- C1 Hf1 N2 Nb2 (P-3m1), Na_{Hf} center, on 1 of 4 sublattice sites: optB86b-vdW (remark: doubtful: it includes the strain energy of another functional's geometry) substitutional energy 1.53 eV
- Sc2 V1 (P-6m2), (11-20) face, 11.7 Å thick: DFT-PBEsol specific surface energy 1.58 J/m²
- Ca3 Co1 O6 Ti1 (R-3c): DFT-PBEsol ΔH_f -2.69 eV atom⁻¹
- barium disulfide (BaS2) (C2/c): DFT (LDA) ε(0) 10.3
- Al1 N4 Sc2 Y1 (Cm), (010) face, 6.3 Å thick: DFT-PBEsol average nearest-neighbor distance ⟨d_NN⟩ 1.966 Å, vertical distance between the film's topmost and bottommost nuclei 5.045 Å, closest atom–atom distance 1.826 Å
- Al3 Ni1 Pt1 (P3m1): DFT-PBEsol near-Fermi-level density of states (DOS, window half-width ≈ 0.2 eV) 0.212 states/eV per atom, VRH shear modulus G 83.79 GPa, Young's modulus (Voigt–Reuss–Hill average) 212.2 GPa, single-crystal elastic constant C11 246.6 GPa, single-crystal elastic constant C12 98.75 GPa, single-crystal elastic constant C13 92.08 GPa
- C1 Mo1 W1 (I-4m2): PET-MAD-S 1.6 (machine-learned potential) bulk elastic modulus 297 GPa
- Al2 Ga1 P3 (P3m1), (11-20) face, 3.9 Å thick: WC (remark: doubtful: it includes the strain energy of another functional's geometry) specific surface energy 0.77 J/m²
- Heusler FeCo2Ge: DFT-PBEsol magnetic moment 1.36 μB/atom [measured: saturation moment per atom 1.427 μB (polycrystal, 1.8 K, VSM)]
- 15R-ZnS (R3m), (11-20) surface, 5.7 Å film: DFT (LDA) calculated bandgap energy 2.60 eV [measured: bulk ZnS (sphalerite, F-43m): band gap 3.54 eV (298 K)]
- In1 N3 Sc1 Y1 (P3m1), neutral Y_{In} center, 24-atom cell, chemical potentials of the pure elements: DFT (LDA) (remark: doubtful: it includes the strain energy of another functional's geometry) defect formation energy -4.12 eV
- BiVP2Br2 (Pm), sheet, 2 layers: HSEsol magnetic moment 0.09 μB/atom
- L10 PdPt (P4/mmm), (110) face, 5.8 Å thick: DFT-PBEsol WF 5.48 eV
- La1 O6 Y3 (Cm), (010) face, 7.3 Å thick: DFT-PBEsol specific surface energy 1.21 J/m²
- HZO (HfZrO4) (Pmmn), (100) face, 5.3 Å thick: DFT (LDA) specific surface energy 2.05 J/m²
- beta-indium monoselenide, neutral In_{Se} center, in the selenium-rich limit, using a cell of 32 atoms: DFT (LDA) defect formation energy 3.52 eV